Simulation summary

Q: What does r2SCAN+U give for potassium manganese(II) phosphate (KMnPO4) [P-1]?
A: The largest atomic moment is 4.12 μB, the magnetisation is 0.00 T and the lead of parallel spins over the best other order is -4 meV per magnetic atom.

Q: What does DFT-r2SCAN give for manganese diantimonide (MnSb2) [I4/mcm]?
A: The largest atomic moment is 3.89 μB, the magnetisation is 0.00 T, the size of the spin polarisation at Fermi level is 0.00 % and the lead of parallel spins over the best other order is -63 meV per magnetic atom.
Experiment gives MnSb2 (Pnnm) an ordered moment of 2.7 μB (for Mn, 4 K, powder neutron diffraction).

Task: estimate the r2SCAN+rVV10 result for kusachiite (bismuth cuprate).
Answer: largest atomic moment 0.62 μB, magnetisation 0.00 T and lead of parallel spins over the best other order -12 meV per magnetic atom
In the lab, it shows an ordered moment of 0.85 μB (for Cu, by neutron diffraction).

Task: estimate the DFT-r2SCAN result for full-Heusler Co2CrAl.
Answer: largest atomic moment 1.53 μB, magnetisation 0.77 T, size of the spin polarisation at Fermi level 97 % and lead of parallel spins over the best other order 33 meV per magnetic atom
Measurements on Co2CrAl (Fm-3m) find a saturation moment per atom of 0.388 μB (at 4.2 or 5 K).

Q: What does r2SCAN+rVV10 give for Ba4Bi2I [I-42d]?
A: The largest atomic moment is 0.07 μB, the magnetisation is 0.04 T, the size of the spin polarisation at Fermi level is 83 % and the lead of parallel spins over the best other order is 9 meV per magnetic atom.

Q: What does DFT-r2SCAN give for Ta3FeRu2 [Cmmm] (remark: the magnetic order is undecided)?
A: The largest atomic moment is 2.16 μB, the magnetisation is 0.26 T, the size of the spin polarisation at Fermi level is 29 % and the lead of parallel spins over the best other order is 0.0 meV per magnetic atom.

Q: What does DFT-r2SCAN give for half-Heusler TiFeSb?
A: The largest atomic moment is 2.06 μB, the magnetisation is 0.21 T and the size of the spin polarisation at Fermi level is 85 %.

Q: What does DFT-r2SCAN give for Mn3 O8 Sr2 [C2/m]?
A: The largest atomic moment is 2.51 μB, the magnetisation is 0.00 T and the lead of parallel spins over the best other order is -18 meV per magnetic atom.

Q: What does DFT-r2SCAN give for As1 Fe1 Ta1 [Pnma]?
A: The largest atomic moment is 1.49 μB, the magnetisation is 0.00 T, the size of the spin polarisation at Fermi level is 0.00 % and the lead of parallel spins over the best other order is -54 meV per magnetic atom.

Task: estimate the DFT-r2SCAN result for Ge1 Hf2 Mn3 [P6_3/mmc].
Answer: largest atomic moment 3.15 μB, magnetisation 0.00 T, size of the spin polarisation at Fermi level 0.00 % and lead of parallel spins over the best other order -75 meV per magnetic atom

Q: What does DFT-r2SCAN give for LiFeSiO4 [Pna21]?
A: The largest atomic moment is 3.71 μB, the magnetisation is 0.00 T and the lead of parallel spins over the best other order is -13 meV per magnetic atom.

Q: What does r2SCAN+rVV10 give for Tb6CoTe2 [Pmc21] (remark: 4f moments left out)?
A: The largest atomic moment is 0.79 μB, the magnetisation is 0.00 T, the size of the spin polarisation at Fermi level is 0.00 % and the lead of parallel spins over the best other order is -8 meV per magnetic atom.

Task: estimate the r2SCAN+U result for beta-Na2CuP2O7.
Answer: largest atomic moment 0.73 μB, magnetisation 0.00 T and lead of parallel spins over the best other order -2 meV per magnetic atom

Q: What does DFT-r2SCAN give for Ca2 La1 O6 Ru1 [Pc]?
A: The largest atomic moment is 1.60 μB, the magnetisation is 0.00 T and the lead of parallel spins over the best other order is -15 meV per magnetic atom.

Task: estimate the DFT-r2SCAN result for O6 Sr1 Te1 V1 [P312].
Answer: largest atomic moment 0.78 μB, magnetisation 0.00 T and lead of parallel spins over the best other order -7 meV per magnetic atom

Task: estimate the DFT-r2SCAN result for Al1 Ni3 O6 [P2_1/m].
Answer: largest atomic moment 0.89 μB, magnetisation 0.00 T and lead of parallel spins over the best other order -2 meV per magnetic atom